DFT (PBEsol) gives FeCo₃Ni₃Ge (P4mm, No. 99) (-2.4% uniaxial strain along [100]) a calculated band gap of 0.00 eV.
PET-OMAD-S (machine-learned potential) gives Tl₂SbBi (P4/mmm, No. 123) (-2% uniaxial strain along [001]) a volume of 28.9 Å³ per atom.
vdW-DF-cx gives CaH12O6Br2 (P321) (-0.5% uniaxial strain along [0001]) a hole mass (harmonic mean over directions) of 1.264 m_e.
SevenNet-0+D3(BJ) (machine-learned potential) gives TaNbO5 (Pmm2) (+1% uniaxial strain along [001]) (remark: doubtful) an energy relative to the unstrained cell of 1.109 meV/atom and a uniaxial stress, positive in tension of 2.812 GPa.
PET-MAD-S 1.6 (machine-learned potential) gives YAlO₃ (R-3c, No. 167) a lowest optical phonon at the zone centre (negative if imaginary) of 60.97 cm⁻¹.
In the lab, SnO2 (P42/mnm) shows a = 4.74, c = 3.187 Å (powder, room-temperature XRD) and a density of 6.95 g/cm³ (298 K). DFT (PBEsol) predicts that rutile SnO₂ (P4₂/mnm, No. 136) has a lattice constant a of 4.777 Å, a lattice constant c of 3.221 Å, a density of 6.807 g/cm³ and a mean distance to the nearest neighbour of 2.070 Å.
r2SCAN+SOC gives ScGaTe₃ (P3m1, No. 156) (on the lattice of ScInTe3) (remark: doubtful: the gap is so narrow that the bands may be inverted) a hole mass (harmonic mean over directions) of 1.152 m_e.
When unstrained TiO2 (rutile, P42/mnm) is measured, the smallest direct gap is 3.2 eV. DFT (PBEsol) predicts that rutile TiO₂ (P4₂/mnm, No. 136) (-1.5% biaxial strain in the (001) plane) has a calculated smallest direct gap of 1.752 eV.
optB88-vdW gives TiNbS₃Se (P3m1, No. 156) an energy of formation of -1.25 eV per atom.
PET-OMAD-S (machine-learned potential) gives SrB6 (Pm-3m) (on the lattice of LaB6) (remark: without LO-TO splitting) a top optical phonon of 1196 cm⁻¹.
PET-OMAD-S (machine-learned potential) predicts that Ti₂NbTa₂Si₅ (R3m, No. 160) has an elastic constant C44 of 96.13 GPa.
WC predicts that NiB (P6₃/mmc, No. 194) (on the lattice of RhB) has a density of states within about 0.2 eV of the Fermi level of 0.655 states/eV per atom, a mean Fermi velocity of 3.800 10⁵ m/s and a largest spin moment on one atom of 0.000 μB.
DFT (PBE) gives ordered AlP₀.₅As₀.₅ (R3m, No. 160) (at 8 GPa) a change in volume of -8.523 %.
DFT (PBE) predicts that GeBi₂Se₂Te₂ (I-4m2, No. 119) has a lattice constant a of 6.045 Å, a lattice constant c of 12.18 Å, a density of 6.741 g/cm³, a mean distance to the nearest neighbour of 2.969 Å, a shortest distance from Se to its first shell of neighbours of 2.961 Å and a longest distance from Se to its first shell of neighbours of 3.024 Å.
DFT (PBE) gives LaBiAl₂O₆ (R32, No. 155) (-1.5% biaxial strain in the (0001) plane) a strain normal to the (0001) plane of 0.770 %.
DFT (PBEsol) predicts that ordered InP₀.₁₂₅As₀.₈₇₅ (I-42m, No. 121) (+1.5% biaxial strain in the (110) plane) has an energy relative to the unstrained cell of 3.816 meV/atom and a mean in-plane stress, positive in tension of 1.574 GPa.
DFT-LDA gives RbKMg2F6 (P4/mmm) (remark: doubtful: it includes the strain energy of another functional's geometry) an energy of formation of -3.51 eV per atom.
In experiments on BN (P63/mmc), the formation enthalpy is -250 kJ/mol, or -1.3 eV/atom (298 K, NIST-JANAF thermochemical tables). PET-OMat-S (machine-learned potential) predicts that hexagonal BN (started as P63/mmc) (remark: doubtful: it includes the strain energy of another functional's geometry) has an energy of formation of -1.31 eV per atom.
In experiments on InAs (F-43m), the volume is 27.79 Å³/atom (diffraction). DFT-LDA predicts that wurtzite InAs (P6₃mc, No. 186) has a volume of 27.4 Å³ per atom.
DFT (PBE) predicts that InGaTe2 (I222) (+2% biaxial strain in the (010) plane, other dimensions held) has an energy relative to the unstrained cell of 3.487 meV/atom and a mean in-plane stress, positive in tension of 0.984 GPa.
r2SCAN meta-GGA gives Hf₂ZrRuN₄ (Pmmm, No. 47) (-0.8% biaxial strain in the (001) plane) a longest distance from Zr to its first shell of neighbours of 2.250 Å and a strain normal to the (001) plane of 0.632 %.
DFT-LDA gives Cs₂In₂Br₃F₃ (R3m, No. 160) an energy of formation of -2.06 eV per atom.
SevenNet-0+D3(BJ) (machine-learned potential) gives InGa3Te4 (P3m1) (on the lattice of InGa3Se4) (remark: without LO-TO splitting) a top optical phonon of 335 cm⁻¹.
DFT (PBE) predicts that InGaAlN₃ (P3m1, No. 156) has a volume of 12.9 Å³ per atom.